Computed values

Formula  Space group  System  Method  Remark  Result  lab value
trigonal Pt2SSeTe2  P3m1  -  r²SCAN+rVV10  -  calculated band gap 0.0 eV  -
orthorhombic Bi2K4V  Cmcm  -  DFT (PBE)  -  lattice constant a 6.364 Å; lattice constant b 10.56 Å; lattice constant c 17.84 Å  -
monoclinic Al2Ga4N3P3  Cm  (100) in-plane biaxial strain of -1.5%  DFT (PBEsol)  -  lattice constant a 13.11 Å; lattice constant b 3.454 Å; lattice constant c 8.197 Å; density 4.339 g/cm³; mean distance to the nearest neighbour 2.055 Å; shortest distance from Ga to its first shell of neighbours 1.980 Å  -
rhombohedral Li2NbO6Ta  R-3  uniaxially strained by -3.6% along [0001]  rSCAN  -  calculated band gap 3.3 eV  -
EuNi2Al3  Cmcm  -  PBE+U  -  formation energy -0.5 eV/atom  -
O2Ti(B)  C2/m  uniaxially strained by +2% along [010]  DFT (PBEsol)  -  calculated smallest direct gap 2.849 eV  unstrained TiO2 (anatase, I41/amd): smallest direct gap = 3.5 eV
cubic Cl8CuLi6  Fm-3m  -  DFT-LDA  -  magnetic moment 0.1 μB/atom  -
cubic AgCl6K2Lu  Fm-3m  under an applied pressure of 1 GPa  PBE+D3(BJ)  -  volume 28 Å³/atom  -
orthorhombic S4TiZr  Pmmn  -  DFT-LDA  doubtful: it relaxed to a cell whose proportions differ from the given one's by over 8%  volume 21 Å³/atom  -
h-BN  P63/mmc  -  GW (G₀W₀@PBE)  -  calculated band gap 5.1 eV  band gap = 5.97 eV (hexagonal, bulk)
orthorhombic ClCsI2Pb  Pmmm  -  PET-OMat-S (machine-learned potential)  -  volume 46 Å³/atom  -
La3AlO6  P3m1  -  DFT (PBEsol)  -  volume 14 Å³/atom  -
rhombohedral Au2I3  R-3c  -  DFT (PBEsol)  -  calculated band gap 0.0 eV  -
tetragonal Ag2As2Ba  I4/mmm  -  PBEsol+SOC  -  density of states at the Fermi level 0.440 states/eV per atom  -
orthorhombic Hf3O8Zr  Pmm2  uniaxially strained by +2% along [010]  optB88-vdW  -  calculated smallest direct gap 4.509 eV  -
trigonal IrTe2  P-3m1  -  PBE+D3(BJ)  -  volume 24 Å³/atom  IrTe2 (C2): volume = 23.77 Å³/atom (100 K, diffraction)
trigonal AgAl6Co3Pt2  P-3m1  -  PET-OMat-S (machine-learned potential)  -  bulk modulus 153 GPa  -
InAl2P3  P3m1  -  DFT (PBEsol)  -  elastic constant C33 152.1 GPa; elastic constant C44 35.34 GPa; Poisson's ratio (Hill average) 0.282; Vickers hardness (empirical estimate) 6.092 GPa; longitudinal speed of sound in a polycrystal 6.361 km/s; transverse speed of sound in a polycrystal 3.502 km/s  -
trigonal Al2InN4Sc  P3m1  (11-20) in-plane biaxial strain of -0.75%  DFT (PBE)  -  volume 13 Å³/atom  -
orthorhombic Co3MgO4  Amm2  -  DFT (PBEsol)  not the ground state  density 4.652 g/cm³; mean distance to the nearest neighbour 1.913 Å; lattice constant a 3.188 Å; lattice constant b 7.702 Å; lattice constant c 7.707 Å; mean distance from the Co site to its 4 nearest neighbours 1.943 Å  -
orthorhombic B2FeNi  Pmn2_1  -  MACE-MPA-0 (machine-learned potential)  doubtful: it relaxed to a cell whose proportions differ from the given one's by over 8%  volume 8 Å³/atom  -
trigonal Au2GeLa2Sn  P3m1  -  PET-MAD-S 1.6 (machine-learned potential)  -  bulk modulus 67 GPa  -
zinc-blende GeSi  -  under an applied pressure of 2 GPa  DFT (PBEsol)  -  enthalpy relative to the wurtzite structure -11.58 meV/atom  -
tetragonal CsF4LiZn  P4/mmm  -  PET-OMAD-S (machine-learned potential)  -  volume 16 Å³/atom  -
trigonal CoNiSi6Ti  P3m1  uniaxially strained by +1% along [11-20]  PET-OMat-S (machine-learned potential)  -  energy relative to the unstrained cell 0.578 meV/atom; uniaxial stress, positive in tension 1.304 GPa  -
trigonal GaInSb2  P3m1  -  PBE+D4  doubtful  elastic constant C44 18.69 GPa; Poisson's ratio (Hill average) 0.284; Vickers hardness (empirical estimate) 3.501 GPa; longitudinal speed of sound in a polycrystal 3.721 km/s; transverse speed of sound in a polycrystal 2.045 km/s; elastic Debye temperature 213.7 K  -
δ3-MoN  -  uniaxially strained by -3% along [0001]  DFT (PBEsol)  -  energy relative to the unstrained cell 17.89 meV/atom; uniaxial stress, positive in tension -18.34 GPa  -
rhombohedral AgBi2LiO6  R3  -  MACE-MPA-0 (machine-learned potential)  -  elastic constant C44 31.80 GPa; Poisson's ratio (Hill average) 0.345; longitudinal speed of sound in a polycrystal 4.047 km/s; transverse speed of sound in a polycrystal 1.970 km/s; elastic Debye temperature 276.3 K  -
orthorhombic Ag2S  Cmcm  (001) in-plane biaxial strain of -2.4%  DFT (PBEsol)  -  longest distance from S to its first shell of neighbours 2.567 Å  -
hexagonal Ga3Hf3Ti2  P6_3/mcm  (0001) in-plane biaxial strain of +2.4%  r2SCAN meta-GGA  -  volume 19 Å³/atom  -
trigonal AsGa3Sb2  P3m1  uniaxially strained by +3.6% along [1-100]  r2SCAN meta-GGA  -  density of states within about 0.2 eV of the Fermi level 0.024 states/eV per atom  -
monoclinic AlGa2N4Sc  Pm  -  DFT (PBEsol)  -  volume 12 Å³/atom  -